Simulation summary

tetragonal InFe₇N₂ (P4/mmm) by r2SCAN+SOC => magnetic moment 1.69 μB/atom
2H-AgInO₂ by PET-MAD-S 1.6 (machine-learned potential) => shear modulus (Hill average) 27.30 GPa, Young's modulus (Hill average) 76.08 GPa, elastic constant C11 172.0 GPa, elastic constant C12 70.06 GPa, elastic constant C13 81.57 GPa, elastic constant C33 296.5 GPa
tetragonal strontium copper tungstate (I4/m) by MACE-MPA-0 (machine-learned potential) => volume 12.9 Å³/atom [experiment: volume = 12.40 Å³/atom (diffraction)]
Ga4Bi3N (Pm-3m) by DFT-LDA => density of states within about 0.2 eV of the Fermi level 0.561 states/eV per atom
D022 vanadium trialuminide (I4/mmm) by r2SCAN meta-GGA => lattice constant a 3.742 Å, lattice constant c 8.236 Å, density 3.798 g/cm³, mean distance to the nearest neighbour 2.646 Å [experiment: a = 3.78, c = 8.321 Å (D022)]
tetragonal Zn₄AuAgCu₆ (I4/mmm) by GGA-PBEsol (remark: without LO-TO splitting) => highest zone-center phonon 230 cm-1
Pt3Ni4Ge4 (P3m1) by MACE-MPA-0 (machine-learned potential) => volume 14.5 Å³/atom
hexagonal manganese telluride (P6₃/mmc), biaxial ε∥ = +1%, (0001) plane by DFT-LDA => volume 21.7 Å³/atom [experiment: unstrained MnTe (P63/mmc): volume = 24.89 Å³/atom (diffraction)]
trigonal ULi₄Cs₂O₆ (P-3m1) by HSE06 hybrid DFT => electron effective mass 5.21 m_e
ZnS (P3m1) by r2SCAN meta-GGA => formation energy -0.98 eV/atom [experiment: ZnS (sphalerite, F-43m): formation enthalpy = -206 kJ/mol (298 K)]
monoclinic Ba₅B₃O₉F (Cm) by GGA-PBEsol => formation energy -2.96 eV/atom
orthorhombic Pd₂Nb (Immm), under 6 GPa pressure by r2SCAN meta-GGA => volume 15.2 Å³/atom
Ni6N (P-31m) by MACE-MPA-0 (machine-learned potential) => bulk modulus 211 GPa
monoclinic AgLi₃I₄ (Pc) by DFT-LDA (remark: doubtful: it includes the strain energy of another functional's geometry) => energy relative to the I-42m order -0.156 meV/atom
LuAgS2 (I41md), at 1.5 GPa by BLYP+D3 (remark: doubtful) => calculated band gap 0.96 eV
monoclinic Cr₂GaNaO₈ (C2/m), biaxial ε∥ = +1.2%, (100) plane by HSE06 hybrid DFT => volume 13.7 Å³/atom
ε-iron monosilicide, biaxial ε∥ = -4.5%, (110) plane by HSEsol => calculated smallest direct gap 1.339 eV [experiment: unstrained FeSi (P213): smallest direct gap = 0.08 eV (single crystal, 4.2 K, infrared reflectivity and THz spectroscopy)]
tetragonal CuIr₅ (P4/mmm) by SevenNet-l3i5 (machine-learned potential) => volume 14.0 Å³/atom
rhombohedral CrW₄NbTiTa (R-3m), R-3m ordering, 100% unlike pairs by DFT-LDA (remark: doubtful: it includes the strain energy of another functional's geometry) => energy relative to the R3m order -0.686 meV/atom
niobium disulfide, freestanding sheet, uniaxially strained in-plane by +2%, normal to a shortest lattice vector by MS2 => density of states within about 0.2 eV of the Fermi level 0.639 states/eV per atom
monoclinic AgCuPd₂La₂Ca₂ (Cm), under 1 GPa pressure by DFT-LDA => calculated band gap 0.00 eV
Y3Sc3C2 (C2/m), C2/m order with 61% unlike pairs by GGA-PBEsol (remark: without LO-TO splitting) => highest zone-center phonon 463 cm-1
NiAs-type scandium monotelluride by HSE06 hybrid DFT => density of states within about 0.2 eV of the Fermi level 0.471 states/eV per atom
tetragonal ZnHg₂MgTe₄ (P-4m2), uniaxial strain ε = +1% along [001] by HSE06 hybrid DFT => mean transverse strain -0.377 %